Q: What does PET-OMat-S+D3(BJ) (machine-learned potential) give for orthorhombic ordered BaSe₀.₈Te₀.₂ in Immm (remark: without LO-TO splitting)?
A: The highest-frequency Γ mode without LO–TO splitting is 148 cm-1.

Q: What does SevenNet-0+D3(BJ) (machine-learned potential) give for orthorhombic RuNO₂F₆ in Cmmm (P = 3 GPa) (remark: without LO-TO splitting)?
A: The highest-frequency Γ mode without LO–TO splitting is 2516 cm-1.

Task: estimate the rVV10 result for monoclinic ZrSe₃ in P2₁/m (ε_biax = +3% in the (001) plane) (remark: without LO-TO splitting).
Answer: highest-frequency Γ mode without LO–TO splitting 276 cm-1
Measurements on unstrained ZrSe3 (ZrSe3 type, P21/m) find a highest zone-centre phonon of 302 cm⁻¹ (Ag mode, Se-Se pair stretch, Raman).

Task: estimate the SevenNet-l3i5 (machine-learned potential) result for famatinite Cu3SbS4 in I-42m (+2% uniaxial strain along [100]) (remark: without LO-TO splitting).
Answer: highest-frequency Γ mode without LO–TO splitting 304 cm-1
When Cu3SbS4 (I-42m) is measured, the highest zone-centre phonon is 344 cm⁻¹ (film, Raman).

Task: estimate the hybrid DFT (HSE06) result for tetragonal BaZn₂Sb in P4mm (remark: without LO-TO splitting).
Answer: highest-frequency Γ mode without LO–TO splitting 160 cm-1

Task: estimate the DFT (r2SCAN) result for L12 MnNi₃ (ε_biax = +0.8% in the (001) plane) (remark: without LO-TO splitting).
Answer: highest-frequency Γ mode without LO–TO splitting 297 cm-1

Task: estimate the r2SCAN+rVV10 result for Ti2SSeTe2 in P3m1 (-3.6% biaxial strain in the (0001) plane) (remark: without LO-TO splitting).
Answer: highest-frequency Γ mode without LO–TO splitting 378 cm-1

Q: What does PBEsol+D3 give for orthorhombic PNO₂F₆ in Cmmm (P = 1 GPa) (remark: doubtful: it relaxed to a cell whose proportions differ from the given one's by over 8%; without LO-TO splitting)?
A: The highest-frequency Γ mode without LO–TO splitting is 2369 cm-1.

Q: What does DFT (PBEsol) give for Au3In in Pm-3m (remark: without LO-TO splitting)?
A: The highest-frequency Γ mode without LO–TO splitting is 138 cm-1.

Task: estimate the DFT (r2SCAN) result for Pt2Pd3 in I4/mmm (+0.5% biaxial strain in the (110) plane) (remark: without LO-TO splitting).
Answer: highest-frequency Γ mode without LO–TO splitting 201 cm-1

Q: What does DFT (r2SCAN) give for α-MgH₂ (remark: without LO-TO splitting)?
A: The highest-frequency Γ mode without LO–TO splitting is 1533 cm-1.

Q: What does DFT (PBEsol) give for orthorhombic Ti₃Co in Immm (remark: without LO-TO splitting)?
A: The highest-frequency Γ mode without LO–TO splitting is 315 cm-1.

Task: estimate the DFT (PBEsol) result for tetragonal Lu₂Pd₂PBiO₂ in P4mm (lattice fixed to that of La₂Pd₂PBiO₂) (remark: without LO-TO splitting).
Answer: highest-frequency Γ mode without LO–TO splitting 448 cm-1

Q: What does DFT (PBEsol) give for rhombohedral AgCuBr₆ in R3̄ (remark: without LO-TO splitting)?
A: The highest-frequency Γ mode without LO–TO splitting is 203 cm-1.

Q: What does DFT (r2SCAN) give for spinel MgV₂O₄ (under uniaxial strain of +1.6% in the [001] direction) (remark: not the ground state; without LO-TO splitting)?
A: The highest-frequency Γ mode without LO–TO splitting is 681 cm-1.

Task: estimate the DFT (r2SCAN) result for triclinic LuMoO₄Br in P1̄ (under uniaxial strain of +1.6% in the [001] direction) (remark: without LO-TO splitting).
Answer: highest-frequency Γ mode without LO–TO splitting 957 cm-1

Task: estimate the PET-OMat-S (machine-learned potential) result for tetragonal TiMoN in P4/mmm (remark: without LO-TO splitting).
Answer: highest-frequency Γ mode without LO–TO splitting 580 cm-1

Q: What does hybrid DFT (HSE06) give for tetragonal Zr₂VRh in P4/mmm (lattice fixed to that of Ta₂VRh) (remark: without LO-TO splitting)?
A: The highest-frequency Γ mode without LO–TO splitting is 286 cm-1.

Q: What does DFT (PBEsol) give for rhombohedral Na₂TaBiO₆ in R3 (ε_biax = +1.6% in the (101̄0) plane) (remark: without LO-TO splitting)?
A: The highest-frequency Γ mode without LO–TO splitting is 781 cm-1.

Q: What does DFT (r2SCAN) give for trigonal Pb₇Ge₉ in P3m1 (lattice fixed to that of Sn₇Ge₉) (remark: without LO-TO splitting)?
A: The highest-frequency Γ mode without LO–TO splitting is 270 cm-1.

Q: What does HSE12s+SOC give for rhombohedral PdPbF₆ in R3̄ (ε_biax = -1% in the (0001) plane) (remark: doubtful: it relaxed to a cell whose proportions differ from the given one's by over 8%; without LO-TO splitting)?
A: The highest-frequency Γ mode without LO–TO splitting is 595 cm-1.

Task: estimate the EAM (force field) result for tetragonal ZrTiPd in P4/nmm (ε_biax = -0.8% in the (001) plane) (remark: doubtful: it relaxed to a cell whose proportions differ from the given one's by over 8%; without LO-TO splitting).
Answer: highest-frequency Γ mode without LO–TO splitting 236 cm-1

Task: estimate the hybrid DFT (HSE06) result for WC-type NbN (remark: without LO-TO splitting).
Answer: highest-frequency Γ mode without LO–TO splitting 562 cm-1

Q: What does DFT-LDA give for monoclinic ZrS₃ in P2₁/m (under uniaxial strain of +2% in the [100] direction) (remark: without LO-TO splitting)?
A: The highest-frequency Γ mode without LO–TO splitting is 514 cm-1.
Experiment gives unstrained ZrS3 (P21/m) a highest zone-centre phonon of 530 cm⁻¹ (298 K, Ag mode, Raman).

Task: estimate the hybrid DFT (HSE06) result for NbCo2Cu in Fm-3m (remark: doubtful: a missing or small moment may come from starting with too little spin, or none; without LO-TO splitting).
Answer: highest-frequency Γ mode without LO–TO splitting 255 cm-1

Task: estimate the DFT (r2SCAN) result for monoclinic CaCo₃ZnAl in P2/m (remark: without LO-TO splitting).
Answer: highest-frequency Γ mode without LO–TO splitting 361 cm-1

Task: estimate the rVV10 result for GeZr2S3Se3 in P3m1 (+1.5% biaxial strain in the (10-10) plane) (remark: without LO-TO splitting).
Answer: highest-frequency Γ mode without LO–TO splitting 312 cm-1

Q: What does SevenNet-0 (machine-learned potential) give for tetragonal AuCd₂GaTe₄ in I4̄2m (remark: without LO-TO splitting)?
A: The highest-frequency Γ mode without LO–TO splitting is 167 cm-1.

Task: estimate the DFT (r2SCAN) result for LuGa2N3 in Imm2 (remark: without LO-TO splitting).
Answer: highest-frequency Γ mode without LO–TO splitting 648 cm-1

Task: estimate the DFT (PBEsol) result for orthorhombic TiTa₂C₂ in Immm (lattice fixed to that of HfTa₂C₂) (remark: without LO-TO splitting).
Answer: highest-frequency Γ mode without LO–TO splitting 637 cm-1

Task: estimate the DFT (PBEsol) result for cubic ordered Mg₀.₂₅Hg₀.₇₅Se in P4̄3m (remark: without LO-TO splitting).
Answer: highest-frequency Γ mode without LO–TO splitting 268 cm-1

Task: estimate the hybrid DFT (HSE06) result for rock-salt InSe in Fm-3m (+2.25% biaxial strain in the (001) plane) (remark: without LO-TO splitting).
Answer: highest-frequency Γ mode without LO–TO splitting 128 cm-1
Measurements on unstrained InSe (gamma (layered), R3m) find a highest zone-centre phonon of 227 cm⁻¹ (Raman).